First-principles data

PBE run on CdSn₂O₃ (C2/m, no. 12), -1.2% uniaxial strain along [010] finished: V/N = 18.5 Å³/atom
r2SCAN run on Ga₂AlPAs₂ (I4̄m2, no. 119), +3% biaxial strain in the (001) plane finished: V/N = 22.8 Å³/atom
PET-MAD-S 1.6 (machine-learned potential) run on In₃GaP₄ (P4̄3m, no. 215) finished: V/N = 24.3 Å³/atom
LAK run on RuPtNi2Ge4 (Pm), +1.5% biaxial strain in the (010) plane finished: V/N = 15.1 Å³/atom
PET-MAD-S 1.6 (machine-learned potential) run on Zr₃Ag₃Hg₂ (Pmm2, no. 25), at 4 GPa finished: V/N = 19.4 Å³/atom
PBEsol run on NbMo3 (C2/m), R-3m order finished: V/N = 15.8 Å³/atom
PBEsol run on LuRe₆Sn₆ (P6/mmm, no. 191) finished: V/N = 18.4 Å³/atom
optB88-vdW run on SnSi₂O₆ (C222, no. 21) finished: V/N = 16.2 Å³/atom
PBE+U run on Eu₄PdIn₁₂ (Im3̄m, no. 229) finished: V/N = 26.9 Å³/atom
PBE+D3(BJ) run on MoSSe (P6₃mc, no. 186) finished: V/N = 18.4 Å³/atom
PBEsol run on Na3N (P63/mmc) finished: V/N = 16.1 Å³/atom; vs expt.: Na3N (Pm-3m): volume 26.37 Å³/atom (293 K, diffraction)
PBE run on CuIn₄ (I4/mmm, no. 139), -3% uniaxial strain along [100] finished: V/N = 23.6 Å³/atom
optB88-vdW run on WS₂ (P6₃/mmc, no. 194) finished: V/N = 18.5 Å³/atom; vs expt.: volume 17.68 Å³/atom (diffraction)
SevenNet-l3i5 (machine-learned potential) run on Pb₂BiNbO₆ (P4/mmm, no. 123) finished: V/N = 15.6 Å³/atom
vdW-DF-C09 run on SrAuAs (P6₃/mmc, no. 194), +1.5% biaxial strain in the (10-10) plane finished: V/N = 24.9 Å³/atom
rev-vdW-DF2 run on CaRuN2 (R3m) finished: V/N = 14.3 Å³/atom
PBEsol run on Mo₅B₂Si T2 phase finished: V/N = 12.4 Å³/atom; vs expt.: volume 12.46 Å³/atom (diffraction)
r2SCAN run on Mg₂ZnO₃ (P6̄m2, no. 187), -0.5% biaxial strain in the (0001) plane finished: V/N = 11.0 Å³/atom
SevenNet-l3i5 (machine-learned potential) run on SnTiC₂ (R3̄m, no. 166), at 6 GPa finished: V/N = 11.5 Å³/atom
PET-OMat-S (machine-learned potential) run on orthorhombic Bi₂SiO₅ (Cmc2₁, no. 36) finished: V/N = 14.5 Å³/atom
PBE run on W3MoO12 (P4) finished: V/N = 14.2 Å³/atom
rigid-ion Morse (force field) run on BaCa₃O₄ (C2/m, no. 12) finished: V/N = 15.2 Å³/atom
PET-OMat-S (machine-learned potential) run on InGaAlN3 (P3m1), at 1.5 GPa finished: V/N = 12.6 Å³/atom
MACE-MPA-0 (machine-learned potential) run on W₅GeSi₉ (Fmm2, no. 42), -1% biaxial strain in the (001) plane finished: V/N = 13.5 Å³/atom